{"formula": "NbNi3", "sg": "#166", "xc": "SOGGA11", "V/N [A^3/atom]": 13.0, "experiment": "NbNi3 (Pmmn): volume 12.32 Å³/atom (diffraction)"}
{"formula": "InV4NiSe8", "sg": "#216", "xc": "PET-OMat-S (machine-learned potential)", "V/N [A^3/atom]": 21.2}
{"formula": "Tl6WO12", "sg": "#148", "xc": "r2SCAN", "V/N [A^3/atom]": 13.7}
{"formula": "VIr3", "sg": "#139", "xc": "HSE06", "V/N [A^3/atom]": 13.6, "experiment": "VIr3 (Pm-3m): volume 13.85 Å³/atom (diffraction)"}
{"formula": "Sc3SbIn2F14", "sg": "#44", "case": "at 15 GPa", "xc": "PBEsol", "V/N [A^3/atom]": 12.9}
{"formula": "Zr4MoGa3", "sg": "#140", "xc": "r2SCAN", "V/N [A^3/atom]": 18.7}
{"formula": "Cu3InSn3Bi", "sg": "#25", "case": "at 3 GPa", "xc": "PBEsol", "V/N [A^3/atom]": 21.0}
{"formula": "SrCaLu4O8", "sg": "#38", "xc": "PBEsol", "V/N [A^3/atom]": 13.6}
{"formula": "VNbWRu3", "sg": "#99", "case": "+0.8% biaxial strain in the (001) plane", "xc": "PET-MAD-S 1.6 (machine-learned potential)", "V/N [A^3/atom]": 14.9}
{"formula": "Sr3AsClBr2", "sg": "P4/mmm", "case": "-0.5% biaxial strain in the (001) plane", "xc": "r2SCAN", "V/N [A^3/atom]": 33.8}
{"formula": "post-perovskite iron(III) oxide", "case": "+2.4% biaxial strain in the (010) plane", "xc": "rigid-ion Morse (force field)", "V/N [A^3/atom]": 9.2, "experiment": "unstrained Fe2O3 (R-3c): volume 10.06 Å³/atom (diffraction)"}
{"formula": "Mg4SiGeO8", "sg": "#216", "case": "+0.75% biaxial strain in the (001) plane", "xc": "r2SCAN", "V/N [A^3/atom]": 9.8}